GW (G0W0@PBEsol) run on ordered Sn0.375Si0.625 (space group P-43m) finished: calculated band gap = 0.8 eV
PET-OMat-S (machine-learned potential) run on ordered Sn0.25Ge0.75S (space group Cmmm) finished: lowest zone-center optical phonon frequency (negative if imaginary) = -140.3 cm⁻¹
DFT (PBEsol) run on lanthanum monogermanide (space group Pnma) finished: volume = 26 Å³ per atom [observed: LaGe (Cmcm): volume = 26.46 Å³/atom (diffraction)]
PET-OMat-S (machine-learned potential) run on PdRuSi (space group P-62m) (remark: without LO-TO splitting) finished: highest optical phonon frequency at Γ = 392 cm⁻¹